A15 Nb<sub>3</sub>Au, under biaxial strain of +1% in the (110) plane
functional: r2SCAN meta-GGA
average volume per atom: 17.9 Å³ per atom
measured: unstrained Nb3Au (Pm-3n): volume = 17.73 Å³/atom (diffraction)

Pb3SeTe2 in P-3m1
functional: HISS
average volume per atom: 32.5 Å³ per atom

BaCaBiH in P-6m2
functional: MACE-MPA-0 (machine-learned potential)
average volume per atom: 30.0 Å³ per atom

orthorhombic Cs<sub>2</sub>AuBi in Cmcm
functional: OFR2
average volume per atom: 42.3 Å³ per atom

cubic ordered Sc<sub>0.75</sub>In<sub>0.25</sub>N in Pm-3m, under 3 GPa
functional: OFR2
average volume per atom: 11.5 Å³ per atom

monoclinic ordered Si<sub>0.5</sub>Ge<sub>0.25</sub>Sn<sub>0.25</sub> in Cm, uniaxial strain ∥ [010]: -1.5%
functional: HSE06 hybrid DFT
average volume per atom: 24.8 Å³ per atom

trigonal Zr<sub>3</sub>Ta<sub>2</sub>AlC<sub>2</sub> in P3m1
functional: SCAN
average volume per atom: 16.4 Å³ per atom

cubic Ca<sub>2</sub>CuSi in Fm-3m
functional: TM
average volume per atom: 21.7 Å³ per atom

In4B3Sb3As4 in R3m
functional: r2SCAN meta-GGA
average volume per atom: 23.7 Å³ per atom

hexagonal ZrNbAl<sub>4</sub> in P6/mmm
functional: vdW-DF-cx
average volume per atom: 17.2 Å³ per atom

cubic LiHfIrSn in F-43m
functional: PET-OMat-S (machine-learned potential)
average volume per atom: 16.8 Å³ per atom

orthorhombic BeHg<sub>2</sub>Se<sub>3</sub> in Cmc2<sub>1</sub>
functional: optPBE-vdW
average volume per atom: 25.7 Å³ per atom

orthorhombic Ca<sub>3</sub>Mg<sub>4</sub>Ag<sub>2</sub>La<sub>3</sub> in Imm2
functional: DFT (PBEsol)
average volume per atom: 28.2 Å³ per atom

orthorhombic indium(II) sulfide in Pnnm
functional: vdW-DF2
average volume per atom: 28.2 Å³ per atom
measured: volume = 23.29 Å³/atom (diffraction)

rhombohedral KFeO<sub>3</sub> in R3
functional: r2SCAN meta-GGA
average volume per atom: 13.0 Å³ per atom

tetragonal AgNi<sub>2</sub>Ga in P4/mmm
functional: r2SCAN+rVV10
average volume per atom: 12.6 Å³ per atom

monoclinic ordered RuAl<sub>2.25</sub>In<sub>0.75</sub> in P2/m
functional: PET-OMAD-S (machine-learned potential)
average volume per atom: 18.1 Å³ per atom

Al2B4N5As in R3
functional: DFT (PBEsol)
average volume per atom: 9.1 Å³ per atom

WRuCoPd in Pmmm
functional: DFT (PBEsol)
average volume per atom: 13.3 Å³ per atom

orthorhombic PbZn<sub>3</sub>S<sub>2</sub>Se<sub>2</sub> in Cmm2
functional: DFT-LDA
average volume per atom: 22.4 Å³ per atom

ScCuIn in F-43m
functional: DFT (PBEsol)
average volume per atom: 19.8 Å³ per atom

AlBN2 in Pm
functional: rev-vdW-DF2
average volume per atom: 9.5 Å³ per atom

tetragonal ordered MgSe<sub>0.5</sub>S<sub>0.5</sub> in P4/nmm, (2+2) SL
functional: r2SCAN meta-GGA
average volume per atom: 19.0 Å³ per atom

rhombohedral CaCu in R-3m
functional: SevenNet-l3i5 (machine-learned potential)
average volume per atom: 27.2 Å³ per atom